First-principles data

| compound | space group | system | experiment | functional | volume [Å³ per atom] |
|---|---|---|---|---|---|
| monoclinic C18H10Cl2N2O4 | P21/c, no. 14 | - | volume 10.73 Å³/atom (300 K, diffraction) | rVV10 | 10 |
| orthorhombic VIrRhCo | Pmmm, no. 47 | - | - | SevenNet-l3i5 (machine-learned potential) | 13 |
| tetragonal GeC | P-4m2, no. 115 | - | - | r2SCAN meta-GGA | 12 |
| trigonal Mo3Se4Te2 | P3m1, no. 156 | pressurized to 3 GPa | - | r2SCAN+D3(BJ) | 21 |
| cubic Pd3Si | Pm-3m, no. 221 | - | - | HSE06 hybrid DFT | 14 |
| monoclinic TiNiCu2 | P21/m, no. 11 | - | - | PET-OMAD-S (machine-learned potential) | 12 |
| orthorhombic Co5Ni3 | Cmmm, no. 65 | uniaxially strained by +0.75% along [100] | - | r2SCAN meta-GGA | 11 |
| rhombohedral RbErS2 | R-3m, no. 166 | - | volume 26.67 Å³/atom (293 K, diffraction) | DFT (PBEsol) | 26 |
| tetragonal ordered SrHf0.5Ti0.5Se3 | P4mm, no. 99 | pressurized to 1.5 GPa | - | PET-MAD-S 1.6 (machine-learned potential) | 27 |
| orthorhombic WMoRu5Ag | Amm2, no. 38 | - | - | PET-MAD-S 1.6 (machine-learned potential) | 14 |
| cubic ZnPd2In | Fm-3m, no. 225 | - | - | DFT (PBEsol) | 16 |
| tetragonal ordered Mg0.25Cd0.25Hg0.5Te | I-42m, no. 121 | - | - | DFT (PBEsol) | 34 |
| hexagonal Y3PdNiCuAl3 | P-6, no. 174 | - | - | TM | 19 |
| Fe3CoPdMn | P3m1 | - | - | r2SCAN meta-GGA | 13 |
| tetragonal AgGaSe2 | P-4m2, no. 115 | - | AgGaSe2 (I-42d): volume 24.42 Å³/atom (diffraction) | HSE06 hybrid DFT | 25 |
| PbSnZn2Te4 | P3m1 | - | - | PET-MAD-S 1.6 (machine-learned potential) | 36 |
| U2NBiS2 | P-4m2 | - | - | SevenNet-0 (machine-learned potential) | 20 |
| tetragonal XeF2 | I4/mmm, no. 139 | - | - | rVV10 | 21 |
| monoclinic MnCu3Fe6Al6 | C2, no. 5 | - | - | PET-OMat-S (machine-learned potential) | 12 |
| monoclinic CoMo2Si2 | C2/m, no. 12 | - | - | DFT (PBEsol) | 13 |
| monoclinic ordered In0.6Ga0.4As0.4Sb0.6 | Cm, no. 8 | - | - | r2SCAN meta-GGA | 30 |
| cubic Sc3AlO | Pm-3m, no. 221 | - | - | MACE-MPA-0 (machine-learned potential) | 17 |
| SiO2 | P6322 | -0.8% uniaxial strain along [0001] | unstrained SiO2 (P3121): volume 12.56 Å³/atom (diffraction) | PET-OMat-S (machine-learned potential) | 16 |
| rhombohedral Ca2BiI | R-3m, no. 166 | - | - | DFT (PBEsol) | 34 |